With PBEsol, we obtain for SnSi6C3 (space group Cm) (at 9 GPa) a mean atomic volume of 13 Å³/atom.
Calculations on ordered GaP0.5As0.5 (space group Pmn2_1) (biaxial ε_∥ = +1%, (001) plane) with PBEsol yield a mean atomic volume of 22 Å³/atom.
With GFN1-xTB (tight binding), we obtain for ordered CoGe0.25Si0.75 (space group R3) (biaxial ε_∥ = -2.4%, (10-10) plane) a mean atomic volume of 11 Å³/atom.
Calculations on Ba3SrTa2O9 (space group P-3m1) (+2% biaxial strain in the (11-20) plane) with PBEsol yield a mean atomic volume of 16 Å³/atom. In experiments on unstrained Ba3SrTa2O9 (P63/mmc), the volume is 16.34 Å³/atom (diffraction).
Calculations on TiWO5 (space group Amm2) (biaxial ε_∥ = -1.2%, (010) plane) with PBE yield a mean atomic volume of 13 Å³/atom.
With AM05, we obtain for rock-salt TiC a mean atomic volume of 10 Å³/atom. In the lab, it shows a volume of 10.13 Å³/atom (diffraction).
With PBEsol, we obtain for Sn3S2Se (space group Immm) a mean atomic volume of 25 Å³/atom.
With PET-OMat-S (machine-learned potential), we obtain for wurtzite LiCl (+1.6% strain applied along the [0001] axis) a mean atomic volume of 21 Å³/atom. In the lab, unstrained LiCl (Fm-3m) shows a volume of 17.00 Å³/atom (diffraction).
With PBEsol, we obtain for Ge5HfN8 (space group Pm) a mean atomic volume of 13 Å³/atom.
Calculations on WNbIrPt (space group Pmm2) with r2SCAN yield a mean atomic volume of 16 Å³/atom.
Calculations on Cu3V2Sb4 (space group P6_3/mmc) (-2.25% strain applied along the [1-100] axis) with r2SCAN yield a mean atomic volume of 18 Å³/atom.
Calculations on RhCo4Ag (space group P-6) (+3% biaxial strain in the (10-10) plane) with PBE yield a mean atomic volume of 13 Å³/atom.